1. titanium ruthenium telluride TiRuTe (space group F-43m), (110) facet: r2SCAN+rVV10 surface energy 1.63 J/m^2
2. SrRhSn4 (space group Cmcm), (010) surface: DFT (r2SCAN) work function Φ 4.17 eV
3. Li6Sn8SbBr24 (space group C2/c): HSEsol (remark: the magnetic order is undecided) maximum on-site magnetic moment 0.33 μB, spontaneous magnetization 0.00 T, energetic preference for ferromagnetism over the lowest-lying alternative ordering 0.0 meV per magnetic atom
4. yttrium scandium platinum carbide Y2ScPtC (space group Cmcm): DFT (r2SCAN) (remark: the magnetic order is undecided) magnetic moment 0.08 μB per atom
5. Ba2AcSF5 (space group P4/nmm): SCAN E_form -3.96 eV/atom
6. C8P4N12S8 (space group P-1): r2SCAN+rVV10 magnetic moment 0.00 μB per atom
7. bismuth telluride Bi2Te3 (space group P6_3mc): r2SCAN+D4 bulk elastic modulus 27 GPa; vs measured: Bi2Te3 (R-3m): bulk modulus 37.4 GPa (at room temperature)
8. HfZnGa5P7 (space group C222), (101) surface: DFT (r2SCAN) surface energy 0.92 J/m^2
9. BaBeGeO4 (space group Pna21), (100) surface: DFT (r2SCAN) ionization potential (IP) 5.08 eV
10. GaAlTe2 (space group Cm), (010) surface: r2SCAN+rVV10 (remark: perhaps lowered by a distortion) surface energy 0.57 J/m^2
11. nickel tantalum oxide Ni3Ta7O20 (space group Cmmm): DFT (r2SCAN) (remark: the magnetic order is undecided) magnetic moment 0.03 μB per atom
12. erbium nickel germanide ErNiGe3 (space group Cmmm): DFT (r2SCAN) (remark: 4f levels left out) calculated band-gap energy 0.00 eV
13. iron platinum silicide Fe2Pt4Si (space group P4/mmm): DFT (r2SCAN) volume 14.6 Å3/atom
14. PbSe2 (space group I4/mcm): r2SCAN+rVV10 crystal density 7.56 g/cm³, E_compound − E_competing phases 30 meV atom⁻¹, cohesion energy 3.25 eV/atom, DOS at the Fermi level 0.01 per eV per atom
15. gallium aluminum antimonide Ga7AlSb8 (space group F-43m): HSE06 with spin-orbit coupling where it matters, averaged at 300 K, over all directions ⟨mh*⟩ (HSE06) 0.29 mₑ
16. WSi2N4 (space group P6_3/mmc): r2SCAN+rVV10 magnetic moment 0.00 μB per atom